Calculated properties

tetragonal Ca5Au4Pb (space group P4/mmm) | SevenNet-0 (machine-learned potential) | volume 25.6 Å³/atom
tetragonal Ga2Te5 (digallium pentatelluride) (space group I4/m), +3% uniaxial strain along [100] | MS-PBEl (remark: doubtful) | reciprocal of the direction-averaged inverse hole effective mass 0.430 m₀
TiMnRu2 (space group P4/mmm) | MACE-MPA-0 (machine-learned potential) | arithmetic mean of the Voigt and Reuss shear moduli 115.5 GPa | Hill-averaged Young's modulus 297.8 GPa | elastic stiffness constant C11 392.7 GPa | elastic stiffness constant C12 170.3 GPa | elastic stiffness constant C13 157.2 GPa | elastic stiffness constant C33 368.5 GPa
monoclinic FeNO4 (space group C2) | PBEsol+SOC | magnetization M 0.00 μ_B/atom
monoclinic Mo5Ru3Ni2 (space group Cm), at 2.5 GPa | r2SCAN+rVV10 | density of states N(E) averaged over approximately EF ± 0.2 eV 0.883 states/eV per atom
Mg2Gd3In (space group Cmmm) | MACE-MPA-0 (machine-learned potential) | bulk elastic modulus 45 GPa
Cd4CuO5 (space group I4/m) | MACE-MPA-0 (machine-learned potential) | ΔHf -0.99 eV/atom
cubic Cr3Fe (space group Pm-3n) | DFT (PBEsol) (remark: doubtful) | volume 10.9 Å³/atom
hexagonal Ta6FeSb2 (space group P-62m) | MACE-MPA-0 (machine-learned potential) | elastic stiffness constant C44 92.00 GPa | Poisson's ratio from the Hill-averaged bulk and shear moduli 0.354 | aggregate compressional wave velocity VP 4.621 km/s | polycrystalline transverse sound velocity 2.198 km/s | θD from the mean sound velocity 280.9 K
tetragonal Ag2AuSn (space group P4/mmm), on the lattice of Cu2AuSn | WC | calculated band gap 0.00 eV
TiNi5 (space group P63/mmc) | PET-OMat-S (machine-learned potential) | bulk elastic modulus 186 GPa
Li2CdGeSe2Te2 (space group Aem2) | SCAN+rVV10 (remark: doubtful: it includes the strain energy of another functional's geometry) | ΔHf -0.58 eV/atom
orthorhombic MgPbSn2Te4 (space group Imma), Imma order with 46% unlike pairs | PBE0 | calculated band gap 0.84 eV
hexagonal CdSnSeTe (space group P63mc) | DFT (LDA) | calculated direct gap Eg,dir 0.529 eV
hexagonal WO3 (tungsten trioxide) (space group P6/mmm) | PBEsol+SOC | volume 10.6 Å³/atom [observed: WO3 (P21/c): volume 13.22 Å³/atom (diffraction)]
trigonal GeBi2Sb2S7 (space group P3m1) | r2SCAN+rVV10 | electron effective mass 0.24 m₀
B8 aluminum phosphide, -1.5% biaxial strain in the (11-20) plane | DFT (r2SCAN) | out-of-plane strain ε⊥ for the (11-20) orientation 1.070 %
molysite (ferric chloride) (space group R-3) | HISS (remark: not the ground state) | calculated band gap 3.55 eV
orthorhombic CaMgAg4Si2S8 (space group Amm2) | DFT (PBEsol) | ΔHf -0.72 eV/atom
tetragonal HgI (mercurous iodide) (space group I4/mmm), -1% biaxial strain in the (001) plane | HSE06+D3 | calculated direct gap Eg,dir 2.715 eV | strain energy 0.516 meV per atom | average in-plane stress (σxx + σyy)/2 (tensile > 0) -0.198 GPa
orthorhombic Sc5AsTe4 (space group Immm) | SCAN+rVV10 | density of states N(E) averaged over approximately EF ± 0.2 eV 0.678 states/eV per atom
cubic NbRuCo4 (space group F-43m) | DFT (LDA) (remark: doubtful) | E_MCA (positive: easy axis, negative: easy plane) 0.000 meV per atom | uniaxial magnetocrystalline anisotropy constant Ku (positive for easy axis) 0.000 MJ/m³ | orbital part of the moment on the most strongly magnetic element 0.052 μ_B
tetragonal K2NiH4 (space group I4/mmm), on the lattice of Rb2NiH4 | DFT (PBEsol) | bulk elastic modulus 9 GPa
beta1-potassium hexafluorouranate(IV) | DFT (PBEsol) (remark: without LO-TO splitting) | ω_max(Γ) 450 cm-1
monoclinic NaAgTa2N4 (space group C2), C2 order | hybrid DFT (HSE06) | total energy with respect to the I-4-ordered phase 2.071 meV per atom
Au2In2SnSb (space group R3m) | DFT (PBEsol) | density of states N(E) averaged over approximately EF ± 0.2 eV 0.336 states/eV per atom | arithmetic mean of the Voigt and Reuss shear moduli 11.21 GPa | Hill-averaged Young's modulus 32.06 GPa | elastic stiffness constant C11 92.35 GPa | elastic stiffness constant C12 64.07 GPa | elastic stiffness constant C13 70.16 GPa
trigonal Tl2Se (thallium(I) selenide) (space group P-3m1) | DFT (LDA) (remark: doubtful: it relaxed to a cell whose proportions differ from the given one's by over 8%) | volume 29.5 Å³/atom
rhombohedral Na2Li2CaBi2 (space group R-3m) | DFT (PBEsol) | ΔHf -0.60 eV/atom
Pt5InGe (space group P4/mmm), +1.5% biaxial strain in the (001) plane, other dimensions held | DFT (PBEsol) | calculated band gap 0.00 eV
Be3Zn4S5Se2 (space group R3m) | PET-MAD-S 1.6+D3(BJ) (machine-learned potential) | volume 17.9 Å³/atom
C10H6Cl2N2O4 (space group P-1), +2% biaxial strain in the (001) plane, other dimensions held | r2SCAN+D3(BJ) | ⟨dNN⟩ 1.213 angstrom | shortest Cl–neighbor distance in the first coordination shell 1.723 angstrom | first-shell Cl bond distance (max.) 1.723 angstrom
C28H20N2O4 (space group C2/c), at 1.5 GPa | r2SCAN+D3(BJ) | calculated direct gap Eg,dir 1.304 eV